Calculated properties

crystal; space group; case; experiment; functional; remark; result
Mo2S3Se; P-3m1; +1.5% shear strain between [1-100] and [11-20]; -; PBE+D3(BJ); doubtful; electron effective mass 0.70 m₀
HfTaC2; P4/mmm, No. 123; -; -; LDA; -; mean atomic volume 11.3 Å^3/atom
Pb3ZrNb2O9; Pm, No. 6; -; -; PBEsol; -; heat of formation -2.25 eV atom⁻¹
InCuGa2O4; P-6m2, No. 187; -; -; PBEsol; -; heat of formation -1.45 eV atom⁻¹
Al3PAs2; Imm2, No. 44; -; -; GFN1-xTB (tight binding); -; mean atomic volume 21.5 Å^3/atom
Ni4GeSi3; R3; -1% biaxial strain in the (0001) plane; -; PBE; -; "lattice constant a 6.369 Å; c 8.102 Å; density 6.854 g/cm^3; average distance from each atom to its closest neighbor 2.376 Å; shortest Ge–neighbor distance in the first coordination shell 2.475 Å; maximum distance from Ge to its first-shell neighbors 2.481 Å"
TiSnS4; I-4; -; -; HSE03; -; calculated smallest valence-to-conduction band gap at the same k-point 2.014 eV
ordered Sn0.5Ge0.5Se0.5S1.5; P1, No. 1; -; -; PBE; -; mean atomic volume 28.8 Å^3/atom
MnCuPtGa; F-43m, No. 216; -; -; PBE; -; "density 11.19 g/cm^3; average distance from each atom to its closest neighbor 2.643 Å; lattice constant a 6.105 Å; average nearest-neighbor distance at the 8-coordinate Cu site 2.643 Å"
CuInO2; R-3m, No. 166; on the lattice of CuRhO2; -; PBEsol; doubtful; hole effective mass mh* harmonically averaged over directions 1.758 m₀
ordered Mg0.5Zn0.5O; P3m1, No. 156; P3m1 order with 33% unlike pairs; -; PBE+D3; doubtful: it includes the strain energy of another functional's geometry; ΔE relative to the P3m1 ordered structure (17% unlike pairs) -5.885 meV/atom
Ta2NbN3; R32, No. 155; +0.8% biaxial strain in the (10-10) plane; -; r²SCAN; -; mean atomic volume 10.9 Å^3/atom
cubic perovskite BiFeO3; -; -; BiFeO3 (R3c): ordered moment = 3.8 μB (for Fe, approximate); PW91; -; "electronic density of states near the Fermi level (within about 0.2 eV) 0.542 states/eV per atom; spin polarisation of the electronic states near the Fermi level -62.67 %; max. atomic spin moment ms 2.383 Bohr magnetons"
Pb2TiSnO6; I4mm, No. 107; -; -; LDA; doubtful: it includes the strain energy of another functional's geometry; heat of formation -2.15 eV atom⁻¹
CuPt-ordered GaAlAs2; R3m; at 1 GPa; -; GFN1-xTB (tight binding); -; mean atomic volume 22.5 Å^3/atom
Cd5Al3; Amm2, No. 38; -; -; PET-OMat-S (machine-learned potential); -; heat of formation 0.13 eV atom⁻¹
Ga3AlO6; Cm; -2% uniaxial strain along [010]; -; PET-OMat-S+D3(BJ) (machine-learned potential); -; "E_strain 3.852 meV/atom; uniaxial stress (+ tensile, − compressive) -5.956 GPa"
tetragonal SiS2; I-42d; +1.6% biaxial strain in the (001) plane, other dimensions held; -; PBE; -; "E_strain 1.423 meV/atom; avg. in-plane stress (+ = tension) 0.699 GPa"
ZrCo6Ge6; P6/mmm, No. 191; +1.6% biaxial strain in the (11-20) plane, other dimensions held; -; PBEsol; -; electronic density of states near the Fermi level (within about 0.4 eV) 0.739 states/eV per atom
ordered InP0.8As0.2; R3m, No. 160; -; -; r²SCAN; doubtful: it includes the strain energy of another functional's geometry; heat of formation -0.37 eV atom⁻¹
ScAlSi2O7; C2, No. 5; -; -; HSE06; -; calculated smallest valence-to-conduction band gap at the same k-point 6.551 eV
cubic diamond (C); -; -; Vickers hardness = 10000 kgf/mm² (diamond), longitudinal speed of sound = 18 km/s (diamond, 293 K), transverse speed of sound = 12.35 km/s (295 K, Voigt-Reuss-Hill average of measured elastic constants), Debye temperature = 2230 K (diamond, limit as T approaches 0 K); Tersoff (force field); -; "hardness (Vickers, empirical estimate) 86.33 GPa; longitudinal sound velocity vl (polycrystalline) 18.53 km/s; transverse elastic wave velocity in the polycrystal 12.75 km/s; Debye temperature from elastic constants 2317 K"
ordered Mg0.2Zn0.8O; Imm2, No. 44; -1.2% uniaxial strain along [010]; -; PBEsol; -; mean atomic volume 11.8 Å^3/atom
YSiGeNbS8; I-4m2, No. 119; -; -; LDA; without LO-TO splitting; ω_max(Γ) 599 1/cm
CdZn2STe2; Cm, No. 8; -; -; r²SCAN; -; electron effective mass 0.13 m₀
Cd2InVO6; C2/m, No. 12; -; -; PBEsol; -; K0 179 GPa
Rh2Ni3Al10; P4/mmm; +3% biaxial strain in the (001) plane; -; PBEsol; -; "lattice constant a 4.295 Å; c 13.28 Å; density 4.420 g/cm^3; average distance from each atom to its closest neighbor 2.512 Å; shortest Ni–neighbor distance in the first coordination shell 2.488 Å; maximum distance from Ni to its first-shell neighbors 2.674 Å"
RuPdGeSi; P4mm, No. 99; -; -; PBE; -; "density 8.868 g/cm^3; average distance from each atom to its closest neighbor 2.570 Å; lattice constant a 2.958 Å; c 6.596 Å; average nearest-neighbor distance at the 13-coordinate Pd site 2.819 Å"
C54-TiSi2; -; at 3 GPa; -; r²SCAN; -; electronic density of states near the Fermi level (within about 0.2 eV) 0.337 states/eV per atom
ordered Rb0.5K0.5H2N; Pm, No. 6; +0.75% uniaxial strain along [100]; -; HSE06; -; calculated smallest valence-to-conduction band gap at the same k-point 3.736 eV
FeGa2Te4; P-42m, No. 111; at 3 GPa; -; MACE-MPA-0 (machine-learned potential); -; mean atomic volume 28.9 Å^3/atom
MgMnGe; P4/nmm, No. 129; -1.5% uniaxial strain along [001]; unstrained MgMnGe (P4/nmm): ordered moment = 3.3 μB (powder, for Mn, 2 K, neutron diffraction); WC; -; "electronic density of states near the Fermi level (within about 0.2 eV) 0.578 states/eV per atom; spin polarisation of the electronic states near the Fermi level -24.31 %; max. atomic spin moment ms 2.075 Bohr magnetons"